{"formula": "IrSn4", "sg": "P3121", "xc": "DFT-r2SCAN", "theoretical band gap [eV]": 0.0, "observed": "IrSn4 (I41/acd): band gap = 0 eV (a metal, no gap)"}
{"formula": "PdPtBi2", "sg": "Cmcm", "case": "(010) surface", "xc": "DFT-r2SCAN", "surface energy [J/m2]": 0.3}
{"formula": "MoW7", "sg": "R-3m, No. 166", "case": "(01-12) face", "xc": "DFT-r2SCAN", "surface energy [J/m2]": 3.5}
{"formula": "ZrHf3Ca2C4O2", "sg": "Pmma, No. 51", "xc": "DFT-r2SCAN", "energy of formation [eV/atom]": -1.7}